Crystal & Symmetry & Case & Functional & Result & experimental value \\
\hline
alpha-trilithium nitride & - & - & DFT-PBE & formation enthalpy -0.38 eV atom⁻¹ & formation enthalpy -165 kJ/mol (298 K) \\
zinc-blende CdSe & F-43m & - & DFT-r2SCAN & second-order elastic constant C$_{44}$ 22.6 GPa; second-order elastic constant C$_{66}$ 22.6 GPa & - \\
K$_{2}$Mg(CO$_{3}$)$_{2}$ (dipotassium magnesium dicarbonate) & R-3m, No. 166 & - & LAK & atomic volume 11.9 Å^3/atom & - \\
CsSc(SeO$_{3}$)$_{2}$ & Pnma, No. 62 & at the r²SCAN equilibrium geometry & G0W0 from r²SCAN & computed band gap E$_{g}$ 7.19 eV & optical gap 5.2 eV (298 K, UV-vis diffuse reflectance) \\
ThS & Fm-3m & - & MACE-MPA-0 (a learned potential that was trained on PBE), at its own relaxed structure and not DFT's & formation enthalpy -1.85 eV atom⁻¹ & formation enthalpy -94.5 kcal/mol, or -2.05 eV/atom (single crystal, 298 K) \\
alpha-ditantalum carbide & P-3m1, No. 164 & - & RPBE & formation enthalpy -0.60 eV atom⁻¹ & formation enthalpy -197.5 kJ/mol, or -0.6823 eV/atom (298 K) \\
Cr$_{23}$C$_{6}$ & Fm-3m, No. 225 & - & optB88-vdW & atomic volume 10.1 Å^3/atom & volume 10.41 Å³/atom (diffraction) \\
chalcocyanite (cupric sulfate) & - & - & HSEsol & computed direct band gap 3.86 eV & - \\
Ce15B8N25 & R-3c & - & r²SCAN+D4 & atomic volume 12.6 Å^3/atom & volume 13.38 Å³/atom (diffraction) \\
D024 TiNi$_{3}$ & - & - & rev-vdW-DF2 & lattice parameter a 5.072 Å; cell parameter along the c axis 8.277 Å & a = 5.11, c = 8.32 Å (DO24) \\
tetragonal ferrous telluride & - & - & r²SCAN+D4 & computed direct band gap 0.52 eV & - \\
rock-salt burnt lime & - & - & PBE0 & ω$_{TO}$(Γ) 279 1/cm & zone-centre TO phonon 286 cm⁻¹ (cubic, infrared reflectance) \\